{"formula": "HfGeO4", "sg": "Pmn21", "expt.": "HfGeO4 (I41/a): volume 10.34 Å³/atom (diffraction)", "xc": "MACE-MPA-0 (machine-learned potential)", "volume per atom [A^3/atom]": 18.3}
{"formula": "In6GaB2Al3Sb12", "sg": "P1", "xc": "MACE-MPA-0 (machine-learned potential)", "volume per atom [A^3/atom]": 30.8}
{"formula": "2H-SiGe", "xc": "DFT-LDA", "volume per atom [A^3/atom]": 20.6}
{"formula": "magnesium cadmium oxide (MgCdO2)", "sg": "P4/mmm", "xc": "PET-OMAD-S (machine-learned potential)", "volume per atom [A^3/atom]": 11.6}